Calculated properties

Nd2Ir2O7 (space group Fd-3m), +4.5% biaxial strain in the (001) plane
functional: PBE
largest atomic spin magnetic moment: 2.844 μ_B
total energy per atom referenced to zero strain: 41.09 meV atom⁻¹
average in-plane stress (tensile positive): 11.33 GPa
experimental value: unstrained Nd2Ir2O7 (pyrochlore, Fd-3m): ordered moment 2.4 μB (powder, for Nd, neutron scattering)

SrFe₃Sn₆ (space group Cmcm)
functional: PBE
E_f: -0.12 eV atom⁻¹

La2CoO4 (space group I4/mmm)
functional: TPSS
remark: doubtful: it includes the strain energy of another functional's geometry
E_f: -2.70 eV atom⁻¹

SiGe₅N₈ (space group Pm), +1.5% [001] uniaxial strain
functional: r2SCAN
distance from nitrogen to the furthest atom in its first coordination sphere: 1.878 Å
avg. transverse strain ε_T: -0.433 %